sellaite (magnesium difluoride) (+1.6% uniaxial deformation along [110]) was studied in hybrid DFT (HSE06), where its calculated smallest direct gap equals 9.092 eV. In the lab, unstrained MgF2 (P42/mnm) shows a band gap of 12.4 eV (reflectance).
Within hybrid DFT (HSE06), NaYSe2 in R-3m, #166 is found to have a calculated smallest direct gap of 3.785 eV.
Ge3Si3N8 in C2 (-1.2% uniaxial strain along [001]) was studied in HSE06@PBE, where its calculated smallest direct gap equals 4.814 eV.
Within HSE06@PBE, LiAgGa2S4 in I-42m, #121 ((001) in-plane biaxial strain of +2.4%) is found to have a calculated smallest direct gap of 2.400 eV.
A sheet of As (arsenic) was studied in MS2 (remark: doubtful: it relaxed to a cell whose proportions differ from the given one's by over 8%), where its calculated smallest direct gap equals 1.194 eV.
CdZn3S4 in P3m1, #156 (+0.8% uniaxial deformation along [0001]) was studied in PBEsol0, where its calculated smallest direct gap equals 3.134 eV. When Cd0.25Zn0.75S (alloy, P63mc) is measured, the band gap is 3.2 eV (film, optical absorption).
Within hybrid DFT (HSE06), NaAgSe in P4/nmm, #129 ((001) in-plane biaxial strain of -0.75%) is found to have a calculated smallest direct gap of 1.085 eV.
Pb2HfTiO6 in P4mm was studied in r2SCAN0, where its calculated smallest direct gap equals 5.112 eV.
WMoO6 in Cmcm, #63 was studied in DFT (LDA), where its calculated smallest direct gap equals 0.270 eV.
wurtzite ZnS in P63mc (-1% biaxial strain in the (0001) plane) was studied in PBE0@PBE, where its calculated smallest direct gap equals 4.142 eV. When unstrained ZnS (2H, P63mc) is measured, the band gap is 3.91 eV (2 K, gap at Gamma).
Within DFT-PBE, Ga3AlN4 in Cm, #8 ((010) in-plane biaxial strain of -2%) is found to have a calculated smallest direct gap of 2.415 eV. As measured, Ga3AlN4 (alloy, P63mc) has a band gap of 3.95 eV (film, 106 nm, 300 K, spectroscopic ellipsometry).
Within rev-vdW-DF2, WSeTe in P-6m2, #187 (lattice parameters set to ReSeTe values) is found to have a calculated smallest direct gap of 0.476 eV.
Sr2GaTaO6 (strontium gallium tantalate) in I4/m, #87 ((001) in-plane biaxial strain of -0.5%) was studied in mBJ, where its calculated smallest direct gap equals 5.262 eV.
In4Al3P7 in R3m, #160 (lattice parameters set to In4Ga3P7 values) was studied in PBE+D3(BJ), where its calculated smallest direct gap equals 1.170 eV.
Within DFT-PBE, HfZrO4 (hafnium zirconate) in P-4m2, #115 ((001) in-plane biaxial strain of -0.75%) is found to have a calculated smallest direct gap of 4.387 eV.
Within rSCAN, CuPt-ordered In2PAs ((0001) in-plane biaxial strain of +1.5%) is found to have a calculated smallest direct gap of 0.185 eV.
cubic PbTiO3 in Pm-3m was studied in DFT (r2SCAN), where its calculated smallest direct gap equals 1.965 eV.
Within PBEsol+D3, Sr3PbF8 in Pm-3m, #221 is found to have a calculated smallest direct gap of 5.755 eV.
Ge5Si11 in Pm, #6 ((001) in-plane biaxial strain of +1%) was studied in PBE+rVV10L, where its calculated smallest direct gap equals 0.496 eV.
Within WC, rutile (titanium(IV) oxide) ((001) in-plane biaxial strain of +0.5%) is found to have a calculated smallest direct gap of 1.851 eV. When unstrained TiO2 (rutile, P42/mnm) is measured, the smallest direct gap is 3.2 eV.
LaAl3O6 in P3m1, #156 was studied in hybrid DFT (HSE06), where its calculated smallest direct gap equals 3.927 eV.
Within DFT (LDA), YTaO4 (yttrium orthotantalate) in I-4m2, #119 is found to have a calculated smallest direct gap of 2.991 eV. Experimentally, YTaO4 (C2/c) has a band gap of 5.0 eV (transmittance).
Within vdW-DF, pyrite ferrous disulfide in Pa-3, #205 is found to have a calculated smallest direct gap of 0.489 eV.
Within GW (G₀W₀@PBE), alpha-lithium aluminium oxide in R-3m, #166 ((0001) in-plane biaxial strain of +1%) is found to have a calculated smallest direct gap of 9.098 eV.